DFT results

27R-SiC [R3m], uniaxial ε_[0001] = +2%, ε⊥ = 0 by DD-r2SCANH => calculated smallest direct gap 4.540 eV [measured: unstrained SiC (3C, F-43m): smallest direct gap 6.0 eV (298 K)]
AlB2-type TiB₂ [P6/mmm] by optPBE-vdW (remark: doubtful) => Drude plasma energy (along c) 3.332 eV
CuNi₂ [P-3m1] by PBEsol+SOC => density of states within about 0.4 eV of the Fermi level 1.316 states/eV per atom, largest spin moment on one atom 0.423 μB, largest orbital moment on one atom, in size 0.040 μB
ScAl2N3 [I-4m2], +1% uniaxial strain along [001] by SevenNet-0 (machine-learned potential) => energy relative to the unstrained cell 0.418 meV/atom, uniaxial stress, positive in tension 1.160 GPa
Sn₂Cd₂P₃Sb [C2], under biaxial strain of +4.5% in the (010) plane by r²SCAN (remark: without LO-TO splitting) => highest zone-center phonon frequency 304 cm⁻¹
zinc-blende CdTe [F-43m], +3% uniaxial strain along [110] by PET-OMat-S (machine-learned potential) => volume 36.7 Å³ per atom [measured: unstrained CdTe (F-43m): volume 34.01 Å³/atom (diffraction)]
Zr₃MgN₄ [I4/mmm] by r²SCAN => formation energy -1.80 eV per atom
ScHBrI [P6₃mc], at the lattice parameters of YHBrI by PET-MAD-S 1.6+D3(BJ) (machine-learned potential) => lowest optical phonon at the zone centre (negative if imaginary) 14.54 cm⁻¹
Cu₃AsS₄ [Pmn2₁], under biaxial strain of +0.5% in the (100) plane by BEEF-vdW (remark: doubtful: the gap is so narrow that the bands may be crossed or inverted) => calculated smallest direct gap 0.015 eV [measured: unstrained Cu3AsS4 (Pmn21): smallest direct gap 1.44 eV (optical and photocurrent spectra)]
GaSCl [P21/m] by optPBE-vdW (remark: without LO-TO splitting) => highest zone-center phonon frequency 415 cm⁻¹
Zn₄Se₃Te [R3m] by GGA-PBEsol => volume 23.7 Å³ per atom
AlRu₃Ta₂ [Cmmm] by r²SCAN => formation energy -0.61 eV per atom